{"compound": "Sn2Si3Ge5", "space_group": "C2, monoclinic", "method": "r2SCAN+rVV10", "remark": "doubtful: it includes the strain energy of another functional's geometry", "enthalpy of formation [eV per atom]": 0.0}
{"compound": "AuCuIn4", "space_group": "I422", "method": "r2SCAN", "lattice parameter a [angstrom]": 6.782, "lattice constant c [angstrom]": 5.465, "crystallographic density D_x [g/cm³]": 9.511, "mean nearest-neighbor separation [angstrom]": 2.844, "average distance d_avg from Au to the 10 nearest atoms [angstrom]": 2.867}
{"compound": "CaPdPb", "space_group": "P-62m", "method": "r2SCAN", "density of states N(E) averaged over approximately E_F ± 0.4 eV [states/eV per atom]": 0.431}
{"compound": "AlCu", "space_group": "R-3m, rhombohedral", "system": "Ir substituting for Al, 1/16 substitution", "method": "PBE", "density of states N(E) averaged over approximately E_F ± 0.4 eV [states/eV per atom]": 0.333}
{"compound": "IrCu (110) surface", "space_group": "P4/mmm, tetragonal", "system": "slab thickness = 7.5 Å", "method": "PBEsol", "surface formation energy [J m⁻²]": 2.5}
{"compound": "NbOI2", "space_group": "C2, monoclinic", "system": "sheet, 3-layer-thick film", "method": "r2SCAN+rVV10", "cleaving energy [J m⁻²]": 0.3}
{"compound": "zincblende SiGe", "system": "neutral Si monovacancy, 32 atoms/cell", "method": "LDA", "computed ε(lowest unoccupied) − ε(highest occupied) [eV]": 0.000}
{"compound": "In3Al2As4Sb (010) surface", "space_group": "Cm, monoclinic", "system": "slab thickness = 8.5 Å", "method": "HSE06+D3(BJ)", "electron affinity χ [eV]": 3.8}
{"compound": "rocksalt RbF", "space_group": "Fm-3m, cubic", "method": "r2SCAN", "mean atomic volume [Å³/atom]": 22, "lab value": "volume = 22.43 Å³/atom (diffraction)"}
{"compound": "rocksalt HfC (001) surface", "space_group": "Fm-3m, cubic", "system": "slab thickness = 11.6 Å", "method": "PBEsol", "density of states N(E) averaged over approximately E_F ± 0.2 eV [states/eV per atom]": 0.147}
{"compound": "In3GaAs4", "space_group": "P-43m, cubic", "method": "PBE", "lattice parameter a [angstrom]": 6.082}
{"compound": "zincblende AlN (110) surface", "system": "slab thickness = 10.8 Å", "method": "MS2", "remark": "doubtful: it includes the strain energy of another functional's geometry", "surface formation energy [J m⁻²]": 2.5}
{"compound": "Mo2CrWB16", "space_group": "P-1, triclinic", "method": "PBEsol", "density of states N(E) averaged over approximately E_F ± 0.4 eV [states/eV per atom]": 0.112, "ΔH_mix relative to MoCrB8 (C2/m) and MoWB8 (C2/m) [meV atom⁻¹]": 6.033}
{"compound": "W7Mo", "space_group": "C2/m, monoclinic", "system": "Ta substituting for W (site 3 of 4), 1/21 substitution", "method": "LAK", "density of states N(E) averaged over approximately E_F ± 0.4 eV [states/eV per atom]": 0.377}
{"compound": "InSn", "system": "(010) film, film thickness ~10 Å, {110}-oriented with respect to the parent cubic axes, Tl in place of the outermost In", "method": "WC", "remark": "doubtful", "density of states N(E) averaged over approximately E_F ± 0.2 eV [states/eV per atom]": 0.546}
{"compound": "Ti2NbN3", "space_group": "P-1", "system": "neutral N vacancy (site 3 of 4), 24-atom cell", "method": "LDA", "mean radial shift ⟨Δr⟩ of the defect's first neighbours (negative if inward) [angstrom]": 0.052, "greatest distance moved by any host atom [angstrom]": 0.081}
{"compound": "RuCuBC (010) surface", "space_group": "Amm2, orthorhombic", "system": "slab thickness = 7.0 Å", "method": "PBEsol", "mean nearest-neighbor separation [angstrom]": 1.843, "separation of the film's two opposite outermost atomic planes [angstrom]": 5.421, "minimum interatomic distance [angstrom]": 1.494}
{"compound": "Ba3Al2TiO8", "space_group": "Cm, monoclinic", "system": "neutral O monovacancy (site 8 of 8), pure-element reservoirs, 28-atom supercell", "method": "PBE", "remark": "doubtful: it includes the strain energy of another functional's geometry", "formation energy [eV]": 5.7}
{"compound": "Pt2In3Ga", "space_group": "P-4m2", "system": "neutral In vacancy (site 2 of 3), 24-atom cell", "method": "PBE", "density of states N(E) averaged over approximately E_F ± 0.4 eV [states/eV per atom]": 0.419}
{"compound": "GeSb2Se2Te2 (10-11) surface", "space_group": "R-3m, rhombohedral", "system": "slab thickness = 10.6 Å", "method": "r2SCAN", "surface formation energy [J m⁻²]": 0.1}
{"compound": "SnSiGe", "space_group": "Cm, monoclinic", "method": "PBE", "mean atomic volume [Å³/atom]": 26}
{"compound": "In3GaSe4", "space_group": "Pm, monoclinic", "method": "PBE+D3(BJ)", "crystallographic density D_x [g/cm³]": 5.412, "mean nearest-neighbor separation [angstrom]": 2.587, "lattice parameter a [angstrom]": 6.882, "length of lattice vector b [angstrom]": 3.967, "lattice constant c [angstrom]": 8.519, "lattice angle β of the conventional cell [°]": 105.6}
{"compound": "2H-Ge (11-20) surface", "system": "6.0-Å-thick slab passivated with hydrogen", "method": "HSE06", "electron affinity χ [eV]": 2.7}
{"compound": "delta-AuSn", "method": "rev-vdW-DF2", "remark": "doubtful: it includes the strain energy of another functional's geometry", "enthalpy of formation [eV per atom]": -0.2, "lab value": "formation enthalpy = -30.5 kJ/mol, or -0.158 eV/atom (hexagonal, 298 K)"}